compound & symmetry & case & functional & remark & result & expt. \\
\hline
rock-salt ScN & Fm-3m & C substituting for N, 1 in 16 & PBE & - & cell length a 4.529 angstrom; mean dopant-site bond length (CN = 6) 2.278 angstrom; change in cell volume per atom 0.730 % & - \\
TiPS3 & R-3 & - & PBE+D3(BJ) & - & formation energy per atom -0.83 eV/atom & - \\
SnSi₂ & P3̄m1 & - & PBE & - & cell length a 4.153 angstrom; c 10.14 angstrom & - \\
MgZn₇S₆Se₂ & P3m1 & - & PET-OMat-S (machine-learned potential) & - & formation energy per atom -0.86 eV/atom & - \\
HgIn & - & (112̄0) thin film, about 7 Å thick, with lead in place of the outermost mercury & PBEsol & doubtful & density of states within about 0.2 eV of the Fermi energy 0.426 states/eV per atom & - \\
PtPdGeSi & Pmn2₁ & - & r2SCAN+rVV10 & - & density of states within about 0.2 eV of the Fermi energy 0.243 states/eV per atom & - \\
TiO2 & Pnma & (001) surface, 18.0 Å film & PBEsol & - & surface energy per unit area 0.79 J/m² & TiO2 (rutile, P42/mnm): mean surface energy 2.2 J/m² (surface enthalpy) \\
ZrTiSe₃Te & Pm & - & r2SCAN+D3(BJ) & - & unit cell dimension b 3.701 angstrom; c 6.449 angstrom & - \\
NiRu & P4/mmm & - & PBEsol & - & volume 11.9 Å^3/atom & - \\
fcc Ru & - & (311) facet, slab thickness = 4.6 Å & PBE & - & surface energy per unit area 2.88 J/m² & - \\
Li & Fm3̄m & (110) facet, slab thickness = 6.1 Å & PBE & - & E_vac − EF 2.35 eV & Li (phase not stated): work function 2.9 eV (relatively uncertain value, field emission) \\
ordered Sc₀.₅In₀.₅N & R3̄m & point defect V_N (q = 0), 28 atoms/cell & PBE & doubtful & total spin magnetic moment of the cell 0.069 μ_B; maximum site-projected spin moment 0.004 μ_B & - \\
wurtzite AlP & P6₃mc & (101̄0) facet, slab thickness = 13.4 Å & AM05 & doubtful: it includes the strain energy of another functional's geometry & surface energy per unit area 0.86 J/m² & - \\
ScCdInO4 & R3m & (11-20) surface, 7.0 Å film & LDA & doubtful: it includes the strain energy of another functional's geometry & surface energy per unit area 1.20 J/m² & - \\
PtNiAl2 & P21 & (100) surface, 4.7 Å film & PBEsol & - & E_vac − EF 4.70 eV & - \\
Sr2TiNbO6 & Fm-3m & - & optB88-vdW & - & density of states within about 0.4 eV of the Fermi energy 0.203 states/eV per atom & - \\
CoPtGe₂ & Pmn2₁ & (100) facet, slab thickness = 5.4 Å & revPBE & - & E_vac − EF 4.53 eV & - \\
Y₂In₂Ga₃AlN₈ & Pm & - & PBE & - & conduction-band effective mass 0.15 m0 & - \\
Ge₂BiSbTe₅ & Cm & (010) facet, slab thickness = 12.1 Å & r²SCAN & - & ionization potential 4.61 eV & - \\
SnC₃Si₁₂ & I4̄m2 & - & r²SCAN & - & formation energy per atom 0.35 eV/atom & - \\
Li₂O & Fm3̄m & point defect Na_Li, 1 out of 16 & PBE & - & calculated width of the largest electronic gap close to EF 4.551 eV; calculated E_LUMO − E_HOMO 4.551 eV & undoped Li2O (Fm-3m): band gap 8.0 eV \\
CsRbSnF₆ & P3m1 & (112̄0) facet, slab thickness = 9.3 Å & PBEsol & - & electron affinity (EA) 3.09 eV & - \\
ordered Ga₀.₅Al₀.₅ & Pm & point defect V_Ga (q = 0) (next to 5 Al and 7 Ga), 32 atoms/cell & PBE+D3 & - & density of states within about 0.4 eV of the Fermi energy 0.366 states/eV per atom & - \\
ZnSiAsSb & - & (112̄0) thin film, film thickness ~8 Å, plane indexed on the ordered lattice & PBEsol & - & electron affinity (EA) 4.59 eV & - \\